First-principles data

## MoP (P6_3/mmc), +3% biaxial strain in the (10-10) plane
r2SCAN results
density of states N(E) averaged over approximately E_F ± 0.2 eV: 0.417 states/eV per atom

## InGaO3 II, +1.5% uniaxial strain along [0001], other dimensions held
SevenNet-0 (machine-learned potential) results
E(ε) − E(0): 2.058 meV per atom
uniaxial tensile stress (negative in compression): 3.631 GPa

## HfZr3AlN3 (P-6m2)
optB88-vdW results
density of states N(E) averaged over approximately E_F ± 0.4 eV: 0.262 states/eV per atom

## NaNbO3 (Amm2)
PBEsol results
mean atomic volume: 12 Å³ per atom
observed: NaNbO3 (Pbcm): volume 11.92 Å³/atom (diffraction)

## PtSSe (P3m1), P3m1 order with 38% unlike pairs
MACE-MPA-0+D3(BJ) (machine-learned potential) results
formation energy: -0.4 eV/atom

## TiReS4 (P-6m2), at 2 GPa
LDA results
magnetic moment: 0.0 μB/atom

## CaZrBi2 (R-3m)
LDA results
mean atomic volume: 28 Å³ per atom

## Co2GaAlO5 (P6_3/mmc)
PBE+U results
formation energy: -2.0 eV/atom

## V2N (P-31m), on the lattice of Nb2N
PBE results
density of states N(E) averaged over approximately E_F ± 0.2 eV: 0.947 states/eV per atom

## ScBiSb2Te6, sheet, +0.5% biaxial strain in its plane
PBEsol results
mean NN distance: 2.943 Å
height difference Δz between the highest and lowest atoms: 7.272 Å
d_min(Bi–first shell): 2.961 Å
d_max from Bi to its first coordination shell: 3.290 Å

## AuCuSn2 (P3m1), -1.2% biaxial strain in the (0001) plane
optB88-vdW results
mean atomic volume: 21 Å³ per atom

## InGa5S6 (Cm)
r2SCAN+D3(BJ) results
mean bond length between the S site and its 3 nearest neighbours: 2.359 Å

## NbRu (Cmmm)
PBE+rVV10L results
density of states N(E) averaged over approximately E_F ± 0.2 eV: 1.215 states/eV per atom
mean Fermi speed: 4.500 10⁵ m/s

## w-BN, at 4 GPa
PBE results
volumetric strain: -1.048 %

## ordered GaTe0.5Se0.25S0.25 (P3m1), +2.4% biaxial strain in the (0001) plane, other dimensions held
PBE+D3(BJ) results
mean NN distance: 2.519 Å
d_min(S–first shell): 2.470 Å
d_max from S to its first coordination shell: 2.470 Å

## SnMgSeTe (R3m)
LDA results
computed E_g^dir: 0.257 eV

## Sr2ZrRuO6 (P4/mmm)
MACE-MPA-0 (machine-learned potential) results
remark: not the ground state
incompressibility: 156 GPa

## AuAlSSe (R3m)
PBE+D3(BJ) results
remark: doubtful
mean atomic volume: 23 Å³ per atom

## ScYAl2O6 (P-3m1)
HSE06 results
computed E_g^dir: 5.996 eV

## WS2, 2D sheet, +1% biaxial strain in its plane
HSE06 results
computed E_gap: 2.3 eV

## NiHgF3 (Pm-3m)
r2SCAN results
magnetic moment: 0.5 μB/atom

## Ga2NP (P-3m1), on the lattice of Al2NP
vdW-DF-cx results
density of states N(E) averaged over approximately E_F ± 0.2 eV: 0.286 states/eV per atom
mean Fermi speed: 10.31 10⁵ m/s

## Na2PtH4 (I4/mmm)
MACE-MPA-0 (machine-learned potential) results
elastic stiffness constant C44: 14.43 GPa
isotropic Poisson ratio (VRH): 0.256
isotropic aggregate V_P: 3.592 km s⁻¹
isotropic aggregate V_S: 2.058 km s⁻¹
elastic Debye temperature θ_D: 286.1 K

## W2MoSi6 (C222), -1.5% uniaxial strain along [001]
optB88-vdW results
frequency of the lowest Γ-point optical mode (negative values denote imaginary frequencies): 146.2 1/cm